| formula | symmetry | system | measured | method | remark | calculated lowest direct bandgap [eV] |
|---|---|---|---|---|---|---|
| Mo2SSe2Te | P3m1, No. 156 | +0.8% biaxial strain in the (0001) plane | - | PBE0@PBE | - | 1.981 |
| K2Na2OI2 | I4/mmm | +2.4% biaxial strain in the (001) plane | - | HSE06@PBE | - | 2.977 |
| Ga2AlN3 | I-4m2 | - | Ga2AlN3 (alloy, P63mc): band gap 4.09 eV (film, photoluminescence peak) | HSE06@PBE | - | 3.762 |
| InVC2 | R3m, No. 160 | +3% biaxial strain in the (11-20) plane | - | PBE | - | 1.115 |
| Ba2ZrSnO6 | Fm-3m, No. 225 | - | BaZr0.5Sn0.5O3 (alloy, Pm-3m): band gap 4.2 eV (UV-vis diffuse reflectance at room temperature) | GW (G0W0 from PBE) | - | 5.431 |
| ZrSSe | - | sheet | - | PBE | - | 0.869 |
| Pb2SnTiO6 | Pmm2, No. 25 | +2.25% shear strain between [100] and [010] | - | GW (G0W0 from PBEsol) | - | 3.256 |
| LiBiO3 | R-3c, No. 167 | - | LiBiO3 (Pccn): optical gap 1.63 eV (diffuse reflectance) | RPBE | - | 0.625 |
| Y4Ti3SnO14 | R-3m, No. 166 | - | - | rev-vdW-DF2 | - | 3.063 |
| WMoS4 | - | sheet, +4% biaxial strain in its plane | - | HSE06@PBE | - | 1.847 |
| Bi4S3Te3 | - | sheet | - | PBE | - | 1.234 |
| ScAlN2 | P3m1 | +2.4% uniaxial strain along [11-20] | - | GW (G0W0 from PBE) | - | 4.232 |
| GeSSe | I212121 | - | - | PBEsol | - | 1.818 |
| KF | Fm-3m | +1.5% uniaxial strain along [111], other dimensions held | unstrained KF (rock-salt, Fm-3m): band gap 11.0 eV (approximate) | HSE06@PBE | - | 8.325 |
| Cd6S2Se3Te | P31m, No. 157 | - | - | HSE06@PBE | - | 1.655 |
| Be3CdO4 | Amm2, No. 38 | - | - | PBE+U | - | 2.293 |
| Pb2ZrTiO6 | P4/mmm, No. 123 | - | - | mBJ | - | 3.049 |
| CSiO4 | Cmmm, No. 65 | - | - | HSE06@PBE | - | 4.234 |
| AlInN2 | P-4m2, No. 115 | on the lattice of AlGaN2 | Al0.5In0.5N (alloy, wurtzite, P63mc): optical gap 2.56 eV (film, sputtered on sapphire, degenerate n-type 10^20-10^21 cm-3, Burstein-Moss shifted) | LDA | - | 1.700 |
| SnHf3O8 | P3m1 | +1.6% biaxial strain in the (0001) plane, other dimensions held | - | PBE | - | 3.836 |
| Ca2BiTaO6 | Pmm2, No. 25 | - | - | HSE06@PBE | - | 3.184 |
| K3Li3PAs | R3m, No. 160 | -0.8% biaxial strain in the (0001) plane | - | HSE06@PBE | - | 1.956 |
| In4HfGeSi2O14 | Cm | - | - | HSE06 | - | 4.295 |
| alpha-quartz GeO2 | P3221 | - | band gap 6.6 eV (hexagonal, quartz type) | HSEsol | - | 5.312 |
| LaAlO3 | I4/mcm, No. 140 | - | LaAlO3 (R-3c): band gap 5.6 eV (single crystal, optical measurement) | PBEsol | - | 3.560 |
| 4H-ZnS | P63mc, No. 186 | +0.8% biaxial strain in the (0001) plane | unstrained ZnS (4H, P63mc): band gap 3.85 eV | r2SCAN+rVV10 | - | 2.489 |
| CsLi2Sb | Fm-3m, No. 225 | - | - | PBE+D4 | - | 1.151 |
| GeSi3 | P3m1, No. 156 | at 0.5 GPa | - | B3LYP | - | 2.005 |
| InScN2 | P3m1, No. 156 | +1% biaxial strain in the (0001) plane | - | PBE | - | 1.461 |
| CuAlAsBr | I212121 | +1.6% biaxial strain in the (001) plane | - | PBE0 | - | 2.854 |
| double perovskite Cs2AgInF6 | Fm-3m | - | - | HSE06 | - | 3.948 |
| CdS | P-6m2, No. 187 | - | CdS (greenockite, P63mc): band gap 2.4 eV | r2SCAN+D3(BJ) | doubtful: the gap is so narrow that the bands may be crossed or inverted | 0.609 |